First-principles data

Q: What does DFT (r2SCAN) give for ZnMgSi2P4 (space group C2, No. 5)?
A: The density is 2.82 g cm⁻³, the decomposition energy (negative if stable) is 10 meV atom⁻¹ and the cohesive energy E_c is 3.72 eV atom⁻¹.

Task: estimate the DFT (r2SCAN) result for ScPd2Si2 (space group I4/mmm).
Answer: volume per atom 16.0 Å³/atom

Task: estimate the hybrid DFT (HSE06) result for SrMn2Sb2 (space group I41md).
Answer: magnetization M 0.00 μ_B/atom

Q: What does r2SCAN+rVV10 give for TbTlS2 (space group R-3m, No. 166) (remark: 4f moments left out)?
A: The magnetization M is 0.00 μ_B/atom.

Q: What does r2SCAN+rVV10 give for Zn2CoSe3·8H2O (space group P2_1, No. 4) (remark: the magnetic order is undecided)?
A: The largest atomic magnetic moment is 2.35 μB, the saturation magnetization is 0.00 T and the lowest energy among non-FM spin configurations, referenced to FM is -85 meV per magnetic atom.

Task: estimate the DFT-PBE result for NaKTe (space group Pnma, No. 62).
Answer: heat of formation -1.01 eV atom⁻¹

Q: What does r2SCAN+U give for MnNiF4 (space group I4/mcm, No. 140)?
A: The magnetization M is 0.50 μ_B/atom.

Q: What does DFT (r2SCAN) give for Zn4CsSbP2 (space group P4/mmm, No. 123)?
A: The magnetization M is 0.00 μ_B/atom.

Q: What does DFT (r2SCAN) give for B2 RuTi?
A: The magnetization M is 0.00 μ_B/atom.

Task: estimate the DFT (r2SCAN) result for RbXeF7 (space group Cm, No. 8).
Answer: volume per atom 16.8 Å³/atom

Task: estimate the r2SCAN+rVV10 result for HgK2Te2 (space group Ibam, No. 72).
Answer: energy released on O2 uptake 3.96 eV per molecule and first-step gravimetric O2 capacity 9.0 %

Q: What does r2SCAN+U give for manganese(II) tellurite (space group R-3, No. 148)?
A: The heat of formation is -1.56 eV atom⁻¹.

Task: estimate the DFT-PBE result for TbPtGe2 (space group Immm).
Answer: volume per atom 19.8 Å³/atom
In the lab, it shows a volume of 19.27 Å³/atom (diffraction).

Q: What does DFT-PBE give for Re3O8 (space group P2/m, No. 10) (no spin)?
A: The bulk modulus B is 223 GPa.

Task: estimate the DFT (r2SCAN) result for dinickel germanide (space group P-62m, No. 189).
Answer: modulus of rigidity (G) 58.8 GPa and Young's modulus of elasticity 159 GPa

Q: What does DFT (r2SCAN) give for CrAl3O6 (space group R3, No. 146)?
A: The density is 4.32 g cm⁻³, the decomposition energy (negative if stable) is 20 meV atom⁻¹ and the cohesive energy E_c is 6.20 eV atom⁻¹.